{"formula": "monoclinic Ni₃S", "sg": "C2/m, monoclinic", "xc": "DFT-r2SCAN", "cell volume per atom [Å^3/atom]": 11.7}
{"formula": "monoclinic LiAsI₄", "sg": "C2/c, monoclinic", "xc": "r2SCAN+rVV10", "cell volume per atom [Å^3/atom]": 34.1}
{"formula": "FeNi4Pt", "sg": "Cmmm", "xc": "DFT-r2SCAN", "cell volume per atom [Å^3/atom]": 11.7}
{"formula": "monoclinic C₁₀H₁₇Br₂N₃", "sg": "P2₁, monoclinic", "xc": "r2SCAN+rVV10", "cell volume per atom [Å^3/atom]": 9.9}
{"formula": "triclinic RbTl₂TiCl₆", "sg": "P-1, triclinic", "xc": "r2SCAN+U+rVV10", "cell volume per atom [Å^3/atom]": 29.8}
{"formula": "tetragonal BaWS₄", "sg": "I4₁/a, tetragonal", "xc": "r2SCAN+rVV10", "cell volume per atom [Å^3/atom]": 28.2}
{"formula": "Rb3ScSb2Te6", "sg": "C2/m", "xc": "r2SCAN+rVV10", "cell volume per atom [Å^3/atom]": 35.8}
{"formula": "SrAm2(PO4)2", "sg": "R-3m", "xc": "DFT-r2SCAN", "cell volume per atom [Å^3/atom]": 12.9}
{"formula": "triclinic Fe₄CoNi₇", "sg": "P-1, triclinic", "xc": "DFT-r2SCAN", "cell volume per atom [Å^3/atom]": 11.0}
{"formula": "monoclinic Cs₂RbPuCl₆", "sg": "P2₁/c, monoclinic", "xc": "r2SCAN+U", "cell volume per atom [Å^3/atom]": 37.9}
{"formula": "triclinic C₂₈H₂₈N₂O₈", "sg": "P-1, triclinic", "xc": "r2SCAN+rVV10", "cell volume per atom [Å^3/atom]": 9.3}
{"formula": "monoclinic Ba₃RhAg", "sg": "P2₁/m, monoclinic", "xc": "DFT-r2SCAN", "cell volume per atom [Å^3/atom]": 37.3}
{"formula": "orthorhombic ZrIrPtCu", "sg": "Pmmm, orthorhombic", "xc": "DFT-r2SCAN", "cell volume per atom [Å^3/atom]": 15.3}
{"formula": "tetragonal Mg(H₂PO₂)₂·6H₂O", "sg": "P4₂/nmc, tetragonal", "measured": "volume = 9.40 Å³/atom (295 K, diffraction)", "xc": "r2SCAN+rVV10", "cell volume per atom [Å^3/atom]": 9.1}
{"formula": "tetragonal YFe₂C₂", "sg": "I4/mmm, tetragonal", "xc": "DFT-r2SCAN", "cell volume per atom [Å^3/atom]": 11.2}
{"formula": "tetragonal Nb₂Ni₂Pt", "sg": "P4/mbm, tetragonal", "xc": "DFT-r2SCAN", "cell volume per atom [Å^3/atom]": 14.4}